Within MACE-MPA-0 (machine-learned potential), a neutral Si antisite on the Hf site in HfSiO4 in I41/amd (vs. pure elements, 36 atoms/cell) is found to have a formation energy of 7.2 eV.
Within LDA, Ba3SiO5 in I4/mcm (remark: doubtful: it includes the strain energy of another functional's geometry) is found to have a formation energy of -3.2 eV/atom.
A neutral S antisite on the Te site in In4TeSe2S in P3m1 (vs. pure elements, 32 atoms/cell) was studied in PBE+D3(BJ), where its formation energy equals -0.8 eV.
Within r2SCAN, Al-site Pb (next to 3 As and 1 Sb) in GaAl4As3Sb2 in Cm (1-in-12 replacement) is found to have a substitution energy of 1.7 eV.
Within PBE+D3(BJ), AuSbTe2 in R3m is found to have a density of states within about 0.2 eV of the Fermi level of 0.592 states/eV per atom and a mean Fermi velocity of 8.140 10⁵ m/s.
the InGaMgO4 (11-20) surface in R3m (6.7 Å thick film) was studied in PBE0, where its calculated band gap equals 4.1 eV.
In the lab, TiSi2 (Fddd) shows a work function of 4 eV. the C54 TiSi2 (001) surface in Fddd (8.5 Å thick film) was studied in PBEsol, where its work function equals 3.8 eV.
A neutral vacancy on the Te sublattice (next to 3 Ge and 3 Sb) in a sheet of GeSb2SeTe3 (28-atom supercell) was studied in WC (remark: doubtful), where its electron affinity equals 4.6 eV.
Within LDA, the FeCoNi (010) surface in Imm2 (7.0 Å thick film) is found to have a spin polarisation near the Fermi level of -52.78 % and a largest spin moment on one atom of 2.641 μB.
When MgTe (P63mc) is measured, a = 4.54, c = 7.395 Å. Within PBEsol, wurtzite MgTe is found to have a lattice constant a of 4.562 Å and a lattice constant c of 7.414 Å.
Within PBE+D3, P-site Ge in Al2NP in R3m (1-in-7 replacement) (remark: doubtful: it includes the strain energy of another functional's geometry) is found to have a substitution energy of 2.2 eV.
An ultrathin sheet of TiBr3 in R-3 (2 ML) was studied in PBE+D3(BJ), where its work function equals 5.0 eV.
the MnP-type NiSi (001) surface in Pnma (5.5 Å thick film) was studied in vdW-DF-cx (remark: doubtful: it includes the strain energy of another functional's geometry), where its surface energy equals 2.3 J/m2.
The (110) surface of inverse Heusler Mn2CoAl in F-43m (4.0 Å film) was studied in PBEsol, where its mean distance to the nearest neighbour equals 2.486 Å, its distance between the film's outermost nuclei equals 2.956 Å and its shortest distance between two atoms equals 2.456 Å.
Within LAK, Br-site Te in Be2YN2Br in P-6m2 (1-in-4 replacement) (remark: doubtful: the average over energy may be far from the value at the Fermi level itself, and can even change the other way) is found to have a density of states within about 0.4 eV of the Fermi level of 0.246 states/eV per atom.
Na6AuCuO4 in Cmmm was studied in r2SCAN, where its volume equals 17 Å³/atom.